rev-vdW-DF2 run on zinc telluride (space group R-3m) finished: theoretical minimum direct band gap = 0.749 eV; vs expt.: ZnTe (cubic, F-43m): band gap 2.2 eV (298 K)
SevenNet-l3i5 (machine-learned potential) run on ZrRuZnIn (space group F-43m) finished: softest optical mode frequency at q = 0 (negative if unstable) = 88.07 cm⁻¹
SevenNet-l3i5+D3(BJ) (machine-learned potential) run on HgIn4As4Se (space group R3m) finished: Voigt–Reuss–Hill shear modulus = 18.35 GPa, Hill-averaged Young's modulus = 49.29 GPa, elastic tensor component C11 = 78.65 GPa, elastic tensor component C12 = 39.44 GPa, elastic tensor component C13 = 36.87 GPa, elastic tensor component C33 = 86.85 GPa
PET-OMAD-S (machine-learned potential) run on ZrBiSe (space group C2/m) finished: frequency of the highest optical mode at Γ in the computed cell = 217.4 cm⁻¹
DFT (r2SCAN) run on In2AlNP2 (space group P3m1) finished: mass density = 4.546 g/cm³, average nearest-neighbor distance = 2.226 Å, unit-cell parameter a = 3.856 Å, c-axis lattice parameter = 9.433 Å, average nearest-neighbor distance at the 4-coordinate P site = 2.448 Å
r²SCAN+D3(BJ) run on MgS2O6 (space group R3) finished: formation energy from the elements = -1.71 eV per atom
r²SCAN+D3(BJ)-ATM run on InAl4SbAs4 (space group Imm2), +1.5% biaxial strain parallel to (001), zero out-of-plane strain (remark: doubtful) finished: ε_∞ (isotropic average) = 9.559, isotropically averaged refractive index n(λ → ∞) = 3.092
DFT-PBEsol run on Cu2InAlSe4 (space group I-4) finished: elastic tensor component C33 = 88.25 GPa, elastic tensor component C44 = 35.16 GPa, Poisson's ratio from the Hill-averaged bulk and shear moduli = 0.333, polycrystalline longitudinal sound velocity = 4.351 km/s, transverse sound velocity v_t of the polycrystalline aggregate = 2.179 km/s, Debye temperature from elastic constants = 257.0 K
DFT-PBEsol run on indium niobate (space group I41md) finished: V/N = 12.3 Å³ per atom; vs expt.: InNbO4 (P2/c): volume 11.96 Å³/atom (diffraction)
DFT (r2SCAN) run on Y6Sb3Te2Se (space group C2/m) finished: density of states N(E) averaged over approximately E_F ± 0.4 eV = 0.382 states/eV per atom
DFT (LDA) run on CsCl-type iron monosilicide (remark: doubtful) finished: density of states N(E) averaged over approximately E_F ± 0.2 eV = 0.305 states/eV per atom
DFT-PBEsol run on LaHf2Ni (space group P4/mmm) (remark: doubtful) finished: ⟨v_F⟩ = 2.828 10⁵ m/s
DFT-PBEsol run on Ta4CP2N (space group P-3m1) finished: softest optical mode frequency at q = 0 (negative if unstable) = 83.84 cm⁻¹
r²SCAN+D3(BJ) run on Pt3TeS5 (space group Cm), -1.5% uniaxial strain parallel to [010] finished: V/N = 19.9 Å³ per atom
DFT (r2SCAN) run on lanthanum disilicide (space group P6/mmm) finished: ρλ along the c-axis = 16.77 10⁻¹⁶ Ω m²
SevenNet-l3i5 (machine-learned potential) run on zirconium silicate (space group I41/amd), biaxial ε_∥ = +4.5%, (110) plane finished: V/N = 11.7 Å³ per atom; vs expt.: unstrained ZrSiO4 (I41/amd): volume 10.90 Å³/atom (diffraction)
SevenNet-l3i5+D3(BJ) (machine-learned potential) run on Na2CdTiO4 (space group I-4) finished: Voigt–Reuss–Hill shear modulus = 19.99 GPa, Hill-averaged Young's modulus = 54.56 GPa, elastic tensor component C11 = 87.61 GPa, elastic tensor component C12 = 53.86 GPa, elastic tensor component C13 = 61.52 GPa, elastic tensor component C33 = 76.66 GPa
M06-HF run on Li2YRhO4 (space group P2/m), fixed Li2ScRhO4 cell finished: theoretical minimum direct band gap = 11.52 eV
hybrid DFT (HSE06) run on CsNa2Sb (space group R-3m) finished: V/N = 39.2 Å³ per atom
rVV10 run on HfTiSSe3 (space group P3m1), at 1.5 GPa finished: density of states N(E) averaged over approximately E_F ± 0.2 eV = 0.188 states/eV per atom
DFT-PBEsol run on BiCuSeO (space group P4/nmm), biaxial ε_∥ = +0.75%, (001) plane finished: unit-cell parameter a = 3.925 Å, c-axis lattice parameter = 8.801 Å, mass density = 9.002 g/cm³, average nearest-neighbor distance = 2.405 Å, minimum first-shell distance around O = 2.327 Å, distance from O to its farthest first-shell neighbor = 2.327 Å; vs expt.: unstrained BiCuSeO (P4/nmm): a = 3.921, c = 8.913 Å (298 K), density 8.9 g/cm³ (298 K, theoretical density from unit cell)
MACE-MPA-0 (machine-learned potential) run on TiFe2Co2Au (space group Imm2) finished: V/N = 13.1 Å³ per atom
DFT (r2SCAN) run on ordered Sn0.25Si0.75 (space group R-3m), +3% biaxial strain parallel to (0001), zero out-of-plane strain finished: strain energy per atom = 23.62 meV atom⁻¹, average in-plane stress (tensile positive) = 4.997 GPa
CAM-B3LYP run on wurtzite boron phosphide, +1.6% uniaxial strain parallel to [11-20] finished: V/N = 11.8 Å³ per atom; vs expt.: unstrained BP (F-43m): volume 11.77 Å³/atom (diffraction)
LDA (VWN) run on RbAgSe (space group P4/nmm) (remark: doubtful: the gap is so narrow that the bands may be inverted) finished: hole effective mass (harmonic mean over directions) = 0.733 m₀
DFT (r2SCAN) run on Pb2CuZnO4 (space group P4/mmm) finished: V/N = 15.8 Å³ per atom
DFT (r2SCAN) run on zirconium carbide (space group P6/mmm), fixed ZrO cell finished: density of states N(E) averaged over approximately E_F ± 0.2 eV = 0.627 states/eV per atom
DFT (r2SCAN) run on Mg2BiAsP2 (space group P1) finished: V/N = 24.6 Å³ per atom
hybrid DFT (HSE06) run on Al2B2PAs3 (space group Cm) finished: formation energy from the elements = -0.18 eV per atom
DFT-PBEsol run on ZrPtGa (space group P63/mmc) finished: bulk modulus = 166 GPa
PET-OMat-S (machine-learned potential) run on ordered InAs0.25Sb0.75 (space group Pmm2), biaxial ε_∥ = -2%, (001) plane finished: strain energy per atom = 4.529 meV atom⁻¹, average in-plane stress (tensile positive) = -1.095 GPa
r²SCAN+D3(BJ) run on As4Se5 (space group P21/m), at 3 GPa finished: softest optical mode frequency at q = 0 (negative if unstable) = 23.29 cm⁻¹